First-principles data

crystal; symmetry; system; functional; result; expt.
Ti3TaIn2; P4/mmm, No. 123; at 10 GPa; HSE06; minimum optical phonon frequency ω_min at the Γ point (imaginary modes negative) 108.3 1/cm; -
alpha-VIr; Cmmm, No. 65; +1.2% uniaxial strain along [010]; PET-OMat-S (machine-learned potential); cell volume per atom 13.9 Å3/atom; unstrained VIr (Cmmm): volume 13.67 Å³/atom (diffraction)